Computed values

ZnAl4 (space group Ccce); PBEsol (remark: doubtful: the k-mesh, or the interpolation on it, may be too coarse); near-Fermi-level density of states (DOS, window half-width ≈ 0.2 eV): 0.379 states/eV per atom
Na5F3Cl2 (space group R-3m), at 3 GPa; r2SCAN; unit-cell edge length a: 3.474 Å; c: 42.12 Å; D$_{calc}$: 2.749 g/cm3; mean nearest-neighbour distance: 2.397 Å
ZrNbSe$_2$Te$_2$ (space group P2/m); PBEsol; near-Fermi-level density of states (DOS, window half-width ≈ 0.2 eV): 0.574 states/eV per atom; isotropic shear modulus μ (Hill approximation): 24.15 GPa; Hill-averaged Young's modulus: 57.73 GPa
Ba2CaHf3O9 (space group P-3m1); SevenNet-0 (machine-learned potential); isotropic shear modulus μ (Hill approximation): 89.07 GPa; Hill-averaged Young's modulus: 226.4 GPa; C11: 289.6 GPa; C12: 100.4 GPa; C13: 106.5 GPa; C33: 276.8 GPa
Co$_3$Ag (space group P$\bar{6}$m2), lattice parameters set to Co$_3$Pd values; PBEsol; mean nearest-neighbour distance: 2.427 Å; average nearest-neighbor distance at the 12-coordinate Ag site: 2.623 Å
rutile-type zinc fluoride, +2.4% biaxial strain parallel to (001); LDA; m$_e$*: 0.43 m_e
Li$_2$Ga (space group Cmcm), +1% biaxial strain parallel to (010); r2SCAN; unit-cell edge length a: 4.551 Å; c: 4.352 Å; D$_{calc}$: 3.022 g/cm3; longest Li–neighbour distance in the first coordination sphere: 3.259 Å; vs experimental value: Li2Ga (Cmcm): a = 4.562, b = 9.542, c = 4.364 Å (X-ray diffraction, on the paper's own axes)
GeSiO$_4$ (space group I$\bar{4}$); PBEsol (remark: doubtful); harmonic average of the effective mass of holes over crystal directions: 5.460 m_e